Calculated properties

Within PBEsol, Sr$_5$Ca$_2$ (space group C2/c) is found to have an average volume per atom of 48.8 Å³ per atom.
Within PBEsol, SnGeSSe (space group Pmmn) is found to have an average volume per atom of 22.5 Å³ per atom.
wurtzite BAs was studied in GFN1-xTB (tight binding), where its average volume per atom equals 13.1 Å³ per atom. In experiments on BAs (F-43m), the volume is 13.63 Å³/atom (diffraction).
ZrNbSi4 (space group F222) was studied in r²SCAN, where its average volume per atom equals 15.5 Å³ per atom.
HgInTeI (space group P3m1) was studied in rVV10, where its average volume per atom equals 37.7 Å³ per atom.
CdZrF$_6$ (space group Fm-3m) was studied in r²SCAN+rVV10, where its average volume per atom equals 18.8 Å³ per atom.
HfNb$_4$N$_5$ (space group I4/m) was studied in PBEsol, where its average volume per atom equals 10.8 Å³ per atom.
Within PBEsol, Fe2HfF8 (space group I-42m) is found to have an average volume per atom of 11.6 Å³ per atom.
Ti$_3$NbRu$_4$ (space group P4/mmm) was studied in PBEsol, where its average volume per atom equals 14.4 Å³ per atom.
Within MACE-MPA-0 (machine-learned potential), Ca$_4$Co$_3$NiO$_4$ (space group Fmmm) is found to have an average volume per atom of 15.8 Å³ per atom.
Within HSE06, delafossite ScAgO$_2$ is found to have an average volume per atom of 13.9 Å³ per atom.
Within rVV10, CoSeCl (space group C2/m) (remark: doubtful: it relaxed to a cell whose proportions differ from the given one's by over 8%) is found to have an average volume per atom of 19.3 Å³ per atom.
Within r²SCAN+D3(BJ), HgZn$_2$S$_2$Se (space group R3m) is found to have an average volume per atom of 22.2 Å³ per atom.
Within HSE06, Ba$_2$Ag$_4$Sn$_3$Ge (space group Amm2) is found to have an average volume per atom of 26.1 Å³ per atom.
Nb2Mo3Si10 (space group Fmmm) was studied in r²SCAN+SOC, where its average volume per atom equals 13.9 Å³ per atom.
Within PBEsol, SnGe$_2$Te$_3$ (space group P2$_1$/m) is found to have an average volume per atom of 28.5 Å³ per atom.
Ti2MnIn (space group P4/mmm) was studied in MACE-MPA-0 (machine-learned potential) (remark: doubtful: it relaxed to a cell whose proportions differ from the given one's by over 8%), where its average volume per atom equals 16.1 Å³ per atom.
Rb$_2$In$_2$Se$_3$S (space group Pm) was studied in r²SCAN, where its average volume per atom equals 28.1 Å³ per atom.
Within r²SCAN, Sr5Ca (space group Pmmn) is found to have an average volume per atom of 54.2 Å³ per atom.
Y$_4$Hf$_2$As$_5$P (space group Cm) was studied in BEEF-vdW, where its average volume per atom equals 22.6 Å³ per atom.
Within PET-OMAD-S (machine-learned potential), LiSbS (space group P2$_1$/m) is found to have an average volume per atom of 22.7 Å³ per atom.
TaW$_2$Mo (space group F-43m) was studied in PBEsol, where its average volume per atom equals 16.0 Å³ per atom.
MnFe$_2$PdCo$_2$ (space group P2/m) was studied in r²SCAN, where its average volume per atom equals 12.7 Å³ per atom.
Mn$_3$Ga$_2$Al$_2$ (space group C2/m) was studied in PBEsol, where its average volume per atom equals 13.1 Å³ per atom.
Ni$_9$Al$_2$Si (space group P4/mmm) was studied in r²SCAN, where its average volume per atom equals 10.8 Å³ per atom.
GaSI (space group Pmn2$_1$) was studied in rVV10, where its average volume per atom equals 29.6 Å³ per atom.
BaOsRhP$_2$ (space group I-4m2) was studied in r²SCAN+SOC, where its average volume per atom equals 20.1 Å³ per atom.
Within HSE06, CaNb$_2$Ir$_2$ (space group I4/mmm) is found to have an average volume per atom of 20.4 Å³ per atom.
Zn$_4$AlIn$_3$N$_4$O$_4$ (space group P1) was studied in r²SCAN, where its average volume per atom equals 13.0 Å³ per atom.
Within PET-OMat-S+D3(BJ) (machine-learned potential), HgIn$_2$PbCl$_4$ (space group C2/m) is found to have an average volume per atom of 29.5 Å³ per atom.
Ba6Ru2N6O (space group R-3) was studied in HSE06 (remark: doubtful: the cells may be in different spin or electronic states, so their differences needn't come from the stated change), where its average volume per atom equals 21.4 Å³ per atom.
Bi$_2$Sb$_2$S$_3$Te$_3$ (space group Pm) was studied in HSE06+D3, where its average volume per atom equals 30.1 Å³ per atom.